Simulation summary

According to DFT (PBEsol), portlandite (Ca(OH)$_2$) has a highest phonon frequency as q → 0 including the nonanalytic term of 3676 cm^-1.

At the RPBE level, ZrW$_2$O$_8$ [P2$_1$3] shows a calculated minimum direct energy gap of 3.76 eV. Experimentally, ZrW2O8 (P213) has an optical gap of 4.0 eV (at an unstated temperature).

At the optB88-vdW level, Zr2Ga [I4/mcm] shows a total magnetic moment per atom of 0.00 Bohr magnetons per atom.

According to HSE06+D3, zinc-blende BP [F-43m] has an ε$_∞$ of 8.34. Experiment gives BP (F-43m) an electronic permittivity of 7.8 (300 K).

According to r²SCANh, chalcopyrite CuAlSe$_2$ (geometry optimized with r2SCAN) has a calculated bandgap energy of 2.20 eV. As measured, it has a band gap of 2.6 eV.

At the DFT (PBE) level, ZrPd [Cmcm] shows a volume of 19.2 Å³ per atom.

At the r2SCAN meta-GGA level, α-Li$_2$IrO$_3$ shows a b lattice parameter of 8.867 Å, a lattice parameter c of 5.096 Å and a beta of 109.01 deg. When it is measured, a = 5.175, b = 8.936, c = 5.119 Å (single crystal, 295 K, single-crystal X-ray diffraction, on the paper's own axes).

At the PBE0 level, monoclinic PbCrO$_4$ shows a volume of 15.1 Å³ per atom. Experimentally, it has a volume of 14.67 Å³/atom (diffraction).

At the revTPSS level, wulfenite (PbMoO$_4$) shows a calculated bandgap energy of 2.67 eV.

At the HSEsol level, β-brass (CuZn) [Pm-3m] shows a rigidity modulus μ of the isotropic aggregate of 42.6 GPa, an orientation-averaged Young's modulus of 115 GPa, an isotropic Poisson ratio ν of 0.350, an elastic stiffness constant C$_{11}$ of 141 GPa, an elastic stiffness constant C$_{12}$ of 121 GPa and an elastic stiffness constant C$_{13}$ of 121 GPa. In the lab, CuZn (Pm-3m) shows a shear modulus of 36.9 GPa (298 K, Hill average of single-crystal elastic constants, ultrasonic), a Poisson's ratio of 0.356 (298 K, adiabatic, Hill average of single-crystal elastic constants, ultrasonic), a C11 of 129.1 GPa (single crystal) and a C12 of 109.7 GPa (298 K, adiabatic). In the lab, CuZn (bcc) shows a Young's modulus of 98.067 GPa (polycrystal).

According to vdW-DF-cx, cubic CaTiO$_3$ has a calculated minimum direct energy gap of 2.35 eV. As measured, CaTiO3 (orthorhombic perovskite, Pnma) has a smallest direct gap of 3.5 eV (Gamma-Gamma, approximate).

According to r²SCAN0, fluorite CdF$_2$ has a transverse optical phonon frequency at the Γ point of 227 cm^-1. Measurements on it find a zone-centre TO phonon of 200 cm⁻¹ (fluorite, far-IR reflectance).

At the PBE0 level, BaMn2As2 [I4/mmm] shows a calculated bandgap energy of 1.69 eV. When it is measured, the band gap is 0.86 eV (single crystal, infrared transmission).

According to vdW-DF-cx, chalcopyrite CuAlS$_2$ has an a of 5.283 Å and a lattice parameter c of 10.483 Å. In experiments on CuAlS2 (I-42d), a = 5.323, c = 10.44 Å (chalcopyrite, 298 K).

According to optB86b-vdW, K2CrO4 [Pnma] has a formation energy per atom of -2.19 eV per atom. Experiment gives it a formation enthalpy of -1382.8 kJ/mol (298 K).

At the HSE06 hybrid DFT level, rock-salt YSb [Fm-3m] shows a K$_0$ of 64 GPa. Experiment gives it a bulk modulus of 58 GPa.